First-principles data

Experiment gives Rh2As (Fm-3m) a = 5.678 Å (α, anti-CaF2 type (C1)).
Task: estimate the DFT (r2SCAN) result for Rh2As (space group Fm-3m).
Answer: lattice constant a 5.697 Å, density 10.08 g/cm³ and mean distance to the nearest neighbour 2.467 Å

Task: estimate the PBEsol0 result for AlAsOZn (space group Pca21).
Answer: volume 16.0 Å³ per atom

Q: What does DFT (r2SCAN) give for FGdO (space group P4/nmm)?
A: The largest spin moment on one atom is 6.925 μB.

Experimentally, unstrained CSi (2H, P63mc) has a band gap of 3.2 eV.
Task: estimate the DSH result for 2H-CSi ([11-20], [1-100] shear strain component = +1.2%).
Answer: calculated band gap 3.37 eV

Task: estimate the vdW-DF-cx result for InN3ScY (space group Imm2) (biaxial ε_∥ = -1.5%, (001) plane).
Answer: calculated smallest direct gap 1.360 eV

Experimentally, Mn3Si (Fm-3m) has a volume of 11.67 Å³/atom (diffraction).
Q: What does HISS give for Heusler-type Mn3Si (remark: doubtful)?
A: The volume is 15.6 Å³ per atom.

Task: estimate the HISS result for Cu2MnS3SiTe (space group Cm) (remark: not the ground state).
Answer: net magnetic moment 0.62 μB per atom

Q: What does PET-OMat-S (machine-learned potential) give for InTi2Mo (space group P4/mmm)?
A: The bulk modulus is 118 GPa.